Computed values

Calculations on ZnAl$_2$SnAs$_4$ (I$\bar{4}$2m) with DFT-r2SCAN yield a lowest ω$_{opt}$(Γ) (< 0 if imaginary) of 84.76 cm^-1.

Calculations on Cs$_3$Au$_2$Cl (Immm) with DFT-r2SCAN yield a conduction-band effective mass of 0.55 m0.

Calculations on NbMoSe$_3$Te (P3m1) with r²SCAN+D3(BJ) yield a cell length a of 3.441 angstrom, a unit-cell parameter c of 13.11 angstrom, a calculated density of 6.839 g cm⁻³, an average nearest-neighbor distance of 2.595 angstrom, a shortest bond length from Mo to its first coordination sphere of 2.540 angstrom and a longest Mo–X distance (X = first-shell neighbor) of 2.713 angstrom.

When AuSn (P63/mmc) is measured, the volume is 22.35 Å³/atom (diffraction). Calculations on AuSn (I4/mmm) with r²SCAN+SOC yield a cell volume per atom of 22.8 Å³/atom.

Calculations on PbZnHg2S4 (I-42m) with r²SCAN0 yield a computed band gap of 2.16 eV.

With DFT-PBEsol, we obtain for SrAu3 (R-3m) a compression modulus of 61 GPa.

With DSH, we obtain for Li$_2$SnGeS$_4$ (Cm) a computed band gap of 3.08 eV.

With MACE-MPA-0 (machine-learned potential), we obtain for SrZn$_2$P$_2$ (I4/mmm) a ΔE$_f$ of -0.61 eV/atom.

Calculations on LaHf$_2$Zn$_3$In$_6$ (C2/m) with AM05 yield a cell volume per atom of 20.7 Å³/atom.

Calculations on La$_2$Co$_2$O$_3$S$_2$ (I4/mmm) with DFT-PBEsol (remark: not the ground state) yield a net magnetization of 0.58 Bohr magnetons per atom.

Calculations on L12 Co$_3$Pt with DFT-r2SCAN yield a cell volume per atom of 12.2 Å³/atom.

With DD-PBE0, we obtain for ScAlN$_2$ (R3m) a computed band gap of 4.24 eV.

With LDA (VWN), we obtain for ZrRuIr$_6$ (P4/mmm) an electronic density of states near the Fermi level (within about 0.2 eV) of 0.812 states/eV per atom.

With DFT-r2SCAN, we obtain for Cs$_2$Sr$_2$PBi (P4mm) a cell length a of 5.561 angstrom, a unit-cell parameter c of 8.659 angstrom, a calculated density of 4.223 g cm⁻³, an average nearest-neighbor distance of 3.368 angstrom, a shortest bond length from Cs to its first coordination sphere of 3.736 angstrom and a longest Cs–X distance (X = first-shell neighbor) of 4.833 angstrom.

With DFT (LDA), we obtain for Hg$_5$Se$_3$Te$_2$ (R3m) (remark: doubtful: it includes the strain energy of another functional's geometry) a ΔE$_f$ of -0.15 eV/atom.

Calculations on Ti$_2$WNbC$_4$ (P4mm) with r²SCAN+SOC yield an electronic density of states near the Fermi level (within about 0.2 eV) of 0.345 states/eV per atom.